Within MACE-MPA-0 (machine-learned potential), orthorhombic calcium zirconium sulfide (#62) is found to have a heat of formation of -1.73 eV atom⁻¹.
orthorhombic AlIn6BN2P6 (#44) was studied in r2SCAN, where its heat of formation equals -0.23 eV atom⁻¹.
Within PBE, reidite (zirconium orthosilicate) (#88) (remark: doubtful: it includes the strain energy of another functional's geometry) is found to have a heat of formation of -3.06 eV atom⁻¹. In the lab, ZrSiO4 (α, I41/amd) shows a formation enthalpy of -2031.2 kJ/mol (298 K).
orthorhombic PbSnZr2H6 (#38) was studied in PBE, where its heat of formation equals -0.15 eV atom⁻¹.
Within SevenNet-l3i5 (machine-learned potential), orthorhombic MoWGeSi3 (#38) is found to have a heat of formation of -0.33 eV atom⁻¹.
CsRbPb2Cl3IBr2 (Pmm2) was studied in PBE (remark: doubtful: it includes the strain energy of another functional's geometry), where its heat of formation equals -1.53 eV atom⁻¹.
Nb2GeS (Imm2) was studied in PBEsol, where its heat of formation equals -0.79 eV atom⁻¹.
Ta2NbN3 (P3) was studied in optB88-vdW (remark: doubtful: it includes the strain energy of another functional's geometry), where its heat of formation equals -1.45 eV atom⁻¹.
A 2D sheet of BiAs2SbSe3Te3 was studied in SevenNet-0+D3(BJ) (machine-learned potential), where its heat of formation equals -0.09 eV atom⁻¹.
rhombohedral Al3GaAsSb3 (#160) was studied in PBE, where its heat of formation equals -0.22 eV atom⁻¹.
Within r2SCAN, rhombohedral Nb2TaN3 (#155) is found to have a heat of formation of -1.37 eV atom⁻¹.
A 2D sheet of W3NbTe2S2Se4 was studied in SevenNet-l3i5 (machine-learned potential), where its heat of formation equals -0.57 eV atom⁻¹.
Within PET-OMAD-S (machine-learned potential), monoclinic InBiSb2Te6 (#8) (remark: doubtful: it includes the strain energy of another functional's geometry) is found to have a heat of formation of -0.19 eV atom⁻¹.
Within LDA+SOC, rhombohedral GeSb2SeTe3 (#160) (remark: doubtful: it includes the strain energy of another functional's geometry) is found to have a heat of formation of -0.13 eV atom⁻¹.
monoclinic molybdenum tetraphosphide (#15) was studied in PBEsol, where its heat of formation equals -0.42 eV atom⁻¹.
TaNb3Al12 (Pmmm) was studied in SevenNet-l3i5 (machine-learned potential), where its heat of formation equals -0.41 eV atom⁻¹.
Within MS2, α-trisilicon tetranitride (remark: doubtful: it includes the strain energy of another functional's geometry) is found to have a heat of formation of -1.18 eV atom⁻¹. In the lab, Si3N4 (P31c) shows a formation enthalpy of -828.7 kJ/mol (powder, 298.15 K, fluorine combustion calorimetry).
ZrTiO4 (P2/c) was studied in r2SCAN (remark: doubtful: it includes the strain energy of another functional's geometry), where its heat of formation equals -3.52 eV atom⁻¹. Measurements on ZrTiO4 (Pbcn) find a formation enthalpy of -2024.1 kJ/mol (298 K).
Within MACE-MPA-0 (machine-learned potential), monoclinic lithium metahafnate (#12) is found to have a heat of formation of -2.95 eV atom⁻¹. In experiments on Li2HfO3 (monoclinic, C2/c), the formation enthalpy is -3.0644 eV/atom (298 K).
cubic IrCo3 (#221) was studied in PET-OMat-S (machine-learned potential), where its heat of formation equals 0.05 eV atom⁻¹.
HfMn3Fe3Ge6 (P2) was studied in LDA (remark: doubtful: it includes the strain energy of another functional's geometry), where its heat of formation equals -0.33 eV atom⁻¹.
orthorhombic AuCoSi2 (#26) was studied in PET-OMat-S (machine-learned potential), where its heat of formation equals -0.22 eV atom⁻¹.
tetragonal GaZnNi2 (#123) was studied in PBEsol, where its heat of formation equals -0.36 eV atom⁻¹.
rhombohedral FeScBi2O6 (#146) was studied in WC (remark: doubtful: it includes the strain energy of another functional's geometry), where its heat of formation equals -1.83 eV atom⁻¹.